DFT results

- SnF2O3S2 in P3121: r²SCAN+D3(BJ) lattice constant a 5.719 Å, lattice constant c 12.87 Å, density 3.674 g/cm³, mean distance to the nearest neighbour 1.705 Å
- Fe3GaSn2 in P6/mmm, hexagonal: PBEsol (remark: not the ground state) lattice constant a 5.062 Å, lattice constant c 4.396 Å, density 8.082 g/cm³, mean distance to the nearest neighbour 2.567 Å
- Ge2S2SeTe in Cm, monoclinic, at p = 1 GPa: rev-vdW-DF2 lattice constant a 14.24 Å, lattice constant b 3.475 Å, lattice constant c 6.633 Å, density 5.194 g/cm³, mean distance to the nearest neighbour 2.508 Å, mean distance from the Ge site to its 6 nearest neighbours 2.650 Å
- Rb2PuO2Cl4 in C2/m, monoclinic, biaxially strained by +1.6% in the (001) plane: PBEsol lattice constant a 11.59 Å, lattice constant b 7.556 Å, lattice constant c 5.516 Å, density 4.073 g/cm³, mean distance to the nearest neighbour 2.506 Å, shortest distance from Pu to its first shell of neighbours 1.748 Å [experiment: Rb2PuO2Cl4 (C2/m): a = 11.383, b = 7.534, c = 5.503 Å (100 K, X-ray diffraction, on the paper's own axes)]